Calculated properties

crystal & space group & case & method & remark & result & observed \\
\hline
tetragonal Fe$_{4}$Co$_{3}$Pd & #123 & - & MACE-MPA-0 (machine-learned potential) & - & elastic constant C$_{44}$ 118.0 GPa & - \\
LiC6 & P6/mmm & +3% biaxial strain in the (0001) plane & DFT (PBEsol) & - & lowest zone-centre optic mode frequency (negative when imaginary) 231.5 cm-1 & - \\
trigonal Hg$_{6}$Se$_{5}$Te & #156 & - & Stillinger-Weber (force field) & - & compression modulus 49 GPa & - \\
tetragonal CdMnSe$_{2}$ & #122 & - & r2SCAN meta-GGA & - & net magnetization 0.00 Bohr magnetons per atom & - \\
rhombohedral GaIn$_{6}$P$_{7}$ & #160 & - & DFT (PBEsol) & without LO-TO splitting & ω$_{max}$(Γ) 357 cm-1 & - \\
rhombohedral Ge$_{4}$TeSe$_{3}$ & #160 & - & DFT (PBEsol) & - & elastic constant C$_{44}$ 39.96 GPa; Poisson's ratio (Hill) 0.225; speed of sound (longitudinal, polycrystalline) 3.911 km s⁻¹; transverse elastic wave velocity in the polycrystal 2.329 km s⁻¹; Θ$_{D}$ (elastic) 270.0 K & - \\
trigonal Pd$_{5}$NiTe$_{6}$ & #164 & - & PET-OMat-S (machine-learned potential) & - & compression modulus 90 GPa & - \\
Bi$_{5}$SbS$_{9}$ & - & atomically thin sheet & DFT (PBE) & - & electron affinity (EA) 5.30 eV & - \\
monoclinic Ga$_{2}$O$_{3}$ & - & - & DFT-LDA & - & V/N 10.6 Å³ per atom & volume = 10.44 Å³/atom (273 K, diffraction) \\
AuAlCl4 & C2/m & - & vdW-DF-C09 & - & theoretical minimum direct band gap 1.993 eV & - \\
La3FeAl2O9 & P4/mmm & +2.4% biaxial strain in the (001) plane & WC & - & electronic DOS in a window of about ±0.4 eV centered on the Fermi energy 0.209 states/eV per atom; spin polarisation near the Fermi level -58.52 % & - \\
Nb4CN3 & Pmmm & - & SevenNet-0 (machine-learned potential) & - & heat of formation -0.85 eV atom⁻¹ & - \\
SnBiSbS4 & - & sheet & HSE06@PBE & - & theoretical minimum direct band gap 1.240 eV & - \\
4H hexagonal Ag & - & sheared by +4.5% between the [0001] and [11-20] axes & r2SCAN meta-GGA & - & average Fermi velocity 13.76 10⁵ m/s; energy relative to the unstrained structure 2.155 meV atom⁻¹; shear stress σ$_{s}$ 0.944 GPa & - \\
monoclinic In$_{2}$GaAlO$_{6}$ & #8 & - & MACE-MPA-0 (machine-learned potential) & without LO-TO splitting & ω$_{max}$(Γ) 723 cm-1 & - \\
Ru2PtNiAl4 & R-3m & - & DFT-LDA & - & heat of formation -0.81 eV atom⁻¹ & - \\